{"compound": "wurtzite AlN", "space_group": "P63mc", "system": "-2% biaxial strain in the (0001) plane", "method": "DFT (PBEsol)", "frequency of the lowest Γ-point optical mode (negative values denote imaginary frequencies) [cm⁻¹]": 224.5, "directionally averaged lattice thermal conductivity κ_L at 300 K [W/(m K)]": 363.1, "300 K lattice thermal conductivity (LTC) transverse to the c axis [W/(m K)]": 374.9, "c-axis κ_lat at 300 K [W/(m K)]": 339.4, "isotropic average of the lattice thermal conductivity tensor at 300 K in the absence of isotopic disorder [W/(m K)]": 363.6, "lab value": "unstrained AlN (P63mc): thermal conductivity = 180 W/(m K) (ceramic, sintered), thermal conductivity = 285 W/(m K) (300 K), thermal conductivity = 260 W/(m K) (substrate ceramic)"}
{"compound": "bct indium", "method": "r2SCAN meta-GGA", "density of states within about 0.2 eV of the Fermi energy [states/eV per atom]": 0.427, "mean carrier speed at the Fermi energy [10⁵ m/s]": 15.77, "direction-averaged Drude plasma frequency [eV]": 10.90, "basal-plane Drude plasma energy ħω_p [eV]": 11.15, "c-axis Drude plasma frequency [eV]": 10.40, "ρ × λ (directional average) [10⁻¹⁶ Ω m²]": 7.029, "lab value": "plasma energy = 10.9 eV (unrestricted Drude plus two-Lorentz fit)"}
{"compound": "Mo3Ni", "space_group": "Pm-3m", "method": "DFT (PBEsol)", "remark": "without LO-TO splitting", "highest-frequency Γ mode without LO–TO splitting [cm⁻¹]": 268}
{"compound": "AlBN2", "space_group": "P-4m2, tetragonal", "method": "r2SCAN meta-GGA", "mean atomic volume [Å³/atom]": 8.1}
{"compound": "Zr2RuC", "space_group": "P63/mmc", "method": "DFT (PBEsol)", "formation enthalpy [eV atom⁻¹]": -0.51}
{"compound": "Ta2B", "space_group": "P-3m1", "method": "DFT-LDA", "density of states within about 0.2 eV of the Fermi energy [states/eV per atom]": 0.699, "mean carrier speed at the Fermi energy [10⁵ m/s]": 4.006}
{"compound": "rock-salt ScSb", "space_group": "Fm-3m", "method": "DFT (PBEsol)", "remark": "without LO-TO splitting", "highest-frequency Γ mode without LO–TO splitting [cm⁻¹]": 222}
{"compound": "sphalerite (zinc sulphide)", "system": "[111] axis strained uniaxially by +0.75%", "method": "PBE+D3", "mean atomic volume [Å³/atom]": 19.9, "lab value": "unstrained ZnS (F-43m): volume = 20.51 Å³/atom (diffraction)"}
{"compound": "TaTiRu2", "space_group": "P4/mmm", "method": "MACE-MPA-0 (machine-learned potential)", "mean atomic volume [Å³/atom]": 15.2}
{"compound": "wurtzite silicon carbide", "system": "-0.5% (10-10) biaxial strain", "method": "Tersoff (force field)", "mean atomic volume [Å³/atom]": 10.0, "lab value": "unstrained SiC (P63mc): volume = 10.34 Å³/atom (diffraction)"}
{"compound": "K4BrF3", "space_group": "Pm-3m, cubic", "method": "PET-OMAD-S (machine-learned potential)", "Θ_D (elastic) [K]": 258.9}
{"compound": "TiRuCN", "space_group": "P3m1, trigonal", "method": "r2SCAN meta-GGA", "density of states within about 0.2 eV of the Fermi energy [states/eV per atom]": 0.169, "mean carrier speed at the Fermi energy [10⁵ m/s]": 5.978, "direction-averaged Drude plasma frequency [eV]": 3.816, "basal-plane Drude plasma energy ħω_p [eV]": 4.487, "c-axis Drude plasma frequency [eV]": 1.847, "ρ × λ (directional average) [10⁻¹⁶ Ω m²]": 23.05}
{"compound": "Sc2GaC2", "space_group": "I4/mmm", "method": "r²SCAN+rVV10", "density of states within about 0.2 eV of the Fermi energy [states/eV per atom]": 0.377}
{"compound": "NiCuSn2", "space_group": "P-3m1", "method": "DFT (PBEsol)", "mean atomic volume [Å³/atom]": 17.4}
{"compound": "soda niter (sodium nitrate)", "method": "revPBE", "formation enthalpy [eV atom⁻¹]": -1.00, "lab value": "formation enthalpy = -467.85 kJ/mol (298 K)"}
{"compound": "rocksalt rubidium iodide", "method": "PBE0@PBE", "computed bandgap [eV]": 5.62, "lab value": "band gap = 6.1 eV (rocksalt)"}